Simulation summary

compound	symmetry	method	result	measured
orthorhombic Ba1 Fe2 O4	Ama2, No. 40	PBE	max. atomic moment 3.18 Bohr magnetons; magnetic polarization J 0.00 T; lowest energy among non-FM spin configurations, referenced to FM -659 meV per magnetic atom	Ba1 Fe2 O4 (gamma, stuffed tridymite, orthorhombic Cmc2_1, Cmc21): ordered moment 3.74 μB (for Fe, 300 K, neutron powder diffraction)
α-CdSO4	Pmn21	r²SCANh	magnetic moment 0.00 μB/atom	-
RbC2O4F	P4/mbm	HSE06	theoretical band gap Eg 5.98 eV	-
tetragonal Hf2 Na2 O1 Sb2	I4/mmm, No. 139	r2SCAN	average volume per atom 22.6 Å³/atom	-